{"formula": "Rb2Sn2O3", "sg": "I213, cubic", "xc": "r2SCAN meta-GGA", "formation enthalpy [eV atom⁻¹]": -1.57}
{"formula": "NbMo2Re", "sg": "Immm", "case": "(112) surface", "xc": "r²SCAN+rVV10", "E_surf [J/m2]": 3.30}
{"formula": "TlPbLaF6", "sg": "Imm2, orthorhombic", "xc": "r2SCAN meta-GGA", "formation enthalpy [eV atom⁻¹]": -3.24}
{"formula": "La3Fe4Si4", "sg": "I4/mmm, tetragonal", "xc": "r2SCAN meta-GGA", "largest atomic magnetic moment [Bohr magnetons]": 2.41, "magnetization [T]": 0.00, "absolute spin polarisation at the Fermi level [%]": 0.0, "lowest energy among non-FM spin configurations, referenced to FM [meV per magnetic atom]": -75}
{"formula": "TlMnSbO6", "sg": "P312, trigonal", "xc": "r²SCAN+U", "mass per unit volume [g/cc]": 7.41, "energy relative to the most stable decomposition products [meV atom⁻¹]": -9}
{"formula": "LiScAu2", "sg": "Fm-3m, cubic", "xc": "r²SCAN+rVV10", "mean atomic volume [Å³/atom]": 17.1}
{"formula": "C-doped Al45In3N48 under +1% strain", "xc": "VASP (PBEsol, Makov-Payne)", "depth of the (+/−) level [eV]": 0.815, "correlation energy (U) [eV]": 0.805}
{"formula": "CuScS2", "sg": "P2/m, monoclinic", "experiment": "CuScS2 (P3m1): band gap 1.8 eV (optical absorption)", "xc": "r²SCAN+rVV10", "theoretical band gap [eV]": 0.85}
{"formula": "ThRu2B2", "sg": "Fddd, orthorhombic", "xc": "r2SCAN meta-GGA", "mass per unit volume [g/cc]": 10.19, "energy relative to the most stable decomposition products [meV atom⁻¹]": -51, "cohesive energy [eV atom⁻¹]": 6.82, "electronic DOS g(EF) [per eV per atom]": 0.28}
{"formula": "germanium defect in Al38Ga10N48", "xc": "HSE (32% exact exchange)", "energy of formation from the unstrained binaries [meV per cation]": 7}
{"formula": "(210)-oriented MoNiB surface", "sg": "Pnma, orthorhombic", "xc": "RPBE", "RPBE adsorption energy of C [eV]": 1.88, "RPBE adsorption energy of O [eV]": -1.11, "difference in energy of adsorption (C minus O) at the GGA-RPBE level [eV]": 2.99}
{"formula": "Ni9Sn2Te2", "sg": "I4mm", "xc": "r2SCAN meta-GGA", "mean atomic volume [Å³/atom]": 14.3}
{"formula": "CsLaSeS", "sg": "P3m1, trigonal", "xc": "r²SCAN+rVV10", "formation enthalpy [eV atom⁻¹]": -2.10}
{"formula": "NdCuAl3", "sg": "I4mm, tetragonal", "case": "hydrogen interstitial defect (H_i)", "xc": "r2SCAN meta-GGA", "remark": "4f moments left out", "binding energy of a single interstitial H atom [eV]": -0.26, "partial atomic volume of a single added H atom [Å3]": 2.1, "Δμ_tot of the cell upon incorporation of a single H atom [Bohr magnetons]": 0.00}
{"formula": "K2CuP", "sg": "Cmcm", "case": "(100) surface", "xc": "HSE06, with the vacuum from r²SCAN+rVV10", "ionization energy of the lowest-energy surface (HSE06) [eV]": 1.76, "HSE06 electron affinity [eV]": -0.13}
{"formula": "NiScThN3", "sg": "Imm2", "xc": "HSE06 hybrid DFT", "theoretical band gap [eV]": 0.88}
{"formula": "HfO2 in the polar orthorhombic phase after addition of 1 Al and removal of 1 Hf and 2 O (q = +1, structure 344163)", "xc": "r2SCAN meta-GGA", "energy difference ΔE with respect to the starting configuration [eV]": -0.44}
{"formula": "750 °C-grown Ge with 10^17.9/cm³ Al doping", "xc": "VASP (PBEsol with hybrid band edges)", "remark": "an upper limit", "log10 of the number of compensating elementary charges per cm³": 12}
{"formula": "SrTh3Ni4", "sg": "Pmmn, orthorhombic", "xc": "r²SCAN+rVV10", "mean atomic volume [Å³/atom]": 22.6}
{"formula": "AlReO4", "sg": "C2/m, monoclinic", "xc": "DFT (PBE)", "mass per unit volume [g/cc]": 7.68, "energy relative to the most stable decomposition products [meV atom⁻¹]": 28, "cohesive energy [eV atom⁻¹]": 6.10, "electronic DOS g(EF) [per eV per atom]": 0.24}
{"formula": "Pd2Pt3Ga", "sg": "P63/mcm, hexagonal", "xc": "r2SCAN meta-GGA", "mass per unit volume [g/cc]": 16.09, "energy relative to the most stable decomposition products [meV atom⁻¹]": 9, "cohesive energy [eV atom⁻¹]": 5.01, "electronic DOS g(EF) [per eV per atom]": 0.60}
{"formula": "Pt3Sn", "sg": "I4/mmm, tetragonal", "xc": "r2SCAN meta-GGA", "mass per unit volume [g/cc]": 17.84, "cohesive energy [eV atom⁻¹]": 5.38, "electronic DOS g(EF) [per eV per atom]": 0.878}
{"formula": "NiAsP", "sg": "Pmn21", "xc": "r2SCAN meta-GGA", "mass per unit volume [g/cc]": 6.08, "energy relative to the most stable decomposition products [meV atom⁻¹]": 21, "cohesive energy [eV atom⁻¹]": 3.97, "electronic DOS g(EF) [per eV per atom]": 0.32}
{"formula": "SmNi2Ge2", "sg": "I4/mmm, tetragonal", "xc": "r2SCAN meta-GGA", "mean atomic volume [Å³/atom]": 16.3}
{"formula": "Nb3NiSi3", "sg": "C2/m, monoclinic", "xc": "r2SCAN meta-GGA", "formation enthalpy [eV atom⁻¹]": -0.70}
{"formula": "Si: the Si(001) surface with 2 Cl and 1 Si added, structure 3675d6", "xc": "Our DFT code (PBEsol)", "energy difference ΔE with respect to the starting configuration [eV]": 1.11}
{"formula": "Mg2GaTaO6", "sg": "R3, rhombohedral", "xc": "r²SCAN+rVV10", "theoretical minimum direct energy gap [eV]": 4.81}
{"formula": "LaPd2GeP", "sg": "P4/mmm, tetragonal", "xc": "r2SCAN meta-GGA", "formation enthalpy [eV atom⁻¹]": -0.99}
{"formula": "TlAcOF2", "sg": "P4/nmm", "xc": "HSE06 hybrid DFT", "theoretical band gap [eV]": 3.26}
{"formula": "magnesium-doped c-AlN with a doping level of 10^16 cm⁻³, grown in 10^−1 bar of hydrogen at 1100 °C (anion share 0.8) and post-annealed at 800 °C", "xc": "Our DFT code (r²SCAN)", "remark": "hydrogen from H2 or its compound with the anion, whichever gives it the lower chemical potential; an upper limit", "log10 of the number of compensating elementary charges per cm³": 12}
{"formula": "BaSc4Au3Sn", "sg": "P4/nmm, tetragonal", "xc": "r2SCAN meta-GGA", "theoretical band gap [eV]": 0.00}
{"formula": "Sc3Si5 on Si, doped to 2.5 × 10²⁰ cm⁻³", "xc": "PBEsol interface lineup with HSE06 bulk band edges including spin-orbit coupling", "electron barrier height [eV]": 0.328}